First-principles data

Cd2PbO4 (space group C2/m)
functional: r2SCAN
remark: doubtful: two programs disagree under PBEsol
D_calc: 8.237 g/cm³
lattice constant a: 11.37 Å

Ra2CdSeO6 (space group Fm-3m)
functional: r2SCAN
D_calc: 8.591 g/cm³
mean distance to the closest neighbouring atom: 2.106 Å
lattice constant a: 8.299 Å
mean distance between the cadmium site and the 6 closest atoms: 2.313 Å

Sr2ZrPbO6 (space group P21/c)
functional: r2SCAN
D_calc: 6.635 g/cm³
mean distance to the closest neighbouring atom: 2.185 Å
lattice constant a: 5.828 Å
lattice parameter b: 5.910 Å
c: 10.12 Å
conventional unit cell angle β: 125.1 °

TaRhRu (space group P63/mmc)
functional: r2SCAN
D_calc: 14.17 g/cm³
mean distance to the closest neighbouring atom: 2.591 Å
lattice constant a: 4.399 Å
c: 5.385 Å
mean distance between the ruthenium site and the 11 closest atoms: 2.750 Å

CaAgP (space group P63/mmc)
functional: r2SCAN
D_calc: 4.753 g/cm³
mean distance to the closest neighbouring atom: 2.716 Å
lattice constant a: 4.323 Å
c: 7.724 Å
mean distance between the calcium site and the 12 closest atoms: 3.156 Å

Sc4BiSb3S4 (space group I4mm)
functional: r2SCAN
D_calc: 5.293 g/cm³
mean distance to the closest neighbouring atom: 2.699 Å
lattice constant a: 5.271 Å
c: 19.93 Å
mean distance between the sulfur site and the 5 closest atoms: 2.625 Å

delafossite CuScO2 (space group R-3m)
functional: r2SCAN
D_calc: 4.548 g/cm³
mean distance to the closest neighbouring atom: 1.902 Å
lattice constant a: 3.224 Å
c: 17.10 Å
average distance d_avg from Sc to the 6 nearest atoms: 2.123 Å
experimental value: a = 3.22, c = 17.1 Å (3-layer polytype, powder)

KTlBa2Br6 (space group R3)
functional: HSE06
D_calc: 3.795 g/cm³
mean distance to the closest neighbouring atom: 3.233 Å
lattice constant a: 8.345 Å
c: 21.72 Å
mean distance between the barium site and the 6 closest atoms: 3.228 Å

Li3H3P2 (space group Pm)
functional: r2SCAN
D_calc: 1.225 g/cm³
mean distance to the closest neighbouring atom: 1.779 Å
lattice constant a: 4.637 Å
lattice parameter b: 4.325 Å
c: 5.800 Å
conventional unit cell angle β: 90.74 °

ordered Mg0.5Cd0.5O (space group I-42d)
functional: r2SCAN
D_calc: 5.061 g/cm³
mean distance to the closest neighbouring atom: 2.028 Å
lattice constant a: 4.856 Å
c: 9.389 Å
mean distance between the oxygen site and the 4 closest atoms: 2.086 Å

CaP (calcium monophosphide) (space group C2/m)
functional: r2SCAN
D_calc: 2.608 g/cm³
mean distance to the closest neighbouring atom: 2.567 Å
lattice constant a: 10.55 Å
lattice parameter b: 4.076 Å
c: 4.282 Å
conventional unit cell angle β: 100.7 °

HfTiNbIn (space group P4mm)
functional: r2SCAN
D_calc: 9.172 g/cm³
mean distance to the closest neighbouring atom: 2.879 Å
lattice constant a: 3.432 Å
c: 6.672 Å
mean distance between the indium site and the 14 closest atoms: 3.189 Å

HfSiC2 (space group P63mc)
functional: r2SCAN
D_calc: 7.303 g/cm³
mean distance to the closest neighbouring atom: 1.947 Å
lattice constant a: 3.359 Å
c: 10.73 Å
mean distance between the hafnium site and the 4 closest atoms: 2.117 Å

Zr6Ti4AgPd (space group I4/mmm)
functional: r2SCAN
D_calc: 6.617 g/cm³
mean distance to the closest neighbouring atom: 2.993 Å
lattice constant a: 4.417 Å
c: 24.52 Å
mean distance between the palladium site and the 12 closest atoms: 3.024 Å

ScO2 (scandium dioxide) (space group C2/m)
functional: r2SCAN
D_calc: 4.042 g/cm³
mean distance to the closest neighbouring atom: 1.890 Å
lattice constant a: 6.569 Å
lattice parameter b: 3.368 Å
c: 5.745 Å
conventional unit cell angle β: 95.80 °

GaSb6P2As5 (space group R3m)
functional: r2SCAN
D_calc: 5.205 g/cm³
mean distance to the closest neighbouring atom: 2.612 Å
lattice constant a: 4.825 Å
c: 58.71 Å
mean distance between the antimony site and the 4 closest atoms: 2.754 Å

Hf4CN3 (space group P-3m1)
functional: r2SCAN
D_calc: 13.45 g/cm³
mean distance to the closest neighbouring atom: 2.262 Å
lattice constant a: 3.167 Å
mean distance between the hafnium site and the 6 closest atoms: 2.282 Å

Ga3AlN3As (space group Pm)
functional: PBEsol
D_calc: 5.430 g/cm³
mean distance to the closest neighbouring atom: 2.006 Å
lattice constant a: 5.482 Å
lattice parameter b: 3.337 Å
c: 5.903 Å
conventional unit cell angle β: 90.62 °

ZrAuAl (space group Amm2)
functional: r2SCAN
D_calc: 9.450 g/cm³
average distance d_avg from Zr to the 14 nearest atoms: 3.065 Å

YNi3Si2 (space group Cmmm)
functional: r2SCAN
D_calc: 6.562 g/cm³
mean distance to the closest neighbouring atom: 2.446 Å
lattice constant a: 4.901 Å
lattice parameter b: 8.564 Å
c: 3.872 Å
mean distance between the silicon site and the 8 closest atoms: 2.413 Å

Bi2SSeTe (space group P21/m)
functional: r²SCAN+D3(BJ)
D_calc: 7.132 g/cm³
mean distance to the closest neighbouring atom: 2.842 Å
lattice constant a: 7.227 Å
lattice parameter b: 4.180 Å
c: 10.48 Å
conventional unit cell angle β: 105.1 °

Nb2MoO8 (space group Cm)
functional: r2SCAN
D_calc: 4.408 g/cm³
mean distance to the closest neighbouring atom: 1.833 Å
lattice constant a: 20.45 Å
lattice parameter b: 3.776 Å
c: 3.998 Å
conventional unit cell angle β: 90.45 °

ZrN (zirconium(III) nitride) (space group P63/mmc)
functional: r2SCAN
D_calc: 7.239 g/cm³
mean distance to the closest neighbouring atom: 2.295 Å
lattice constant a: 3.186 Å
c: 5.492 Å
mean distance between the zirconium site and the 6 closest atoms: 2.295 Å
experimental value: ZrN (cubic, Fm-3m): density 7.32 g/cm³ (293 K)

BaCa2LaIr (space group P4/mmm)
functional: r2SCAN
D_calc: 4.839 g/cm³
mean distance to the closest neighbouring atom: 3.077 Å
lattice constant a: 5.835 Å
c: 5.530 Å
mean distance between the iridium site and the 6 closest atoms: 2.867 Å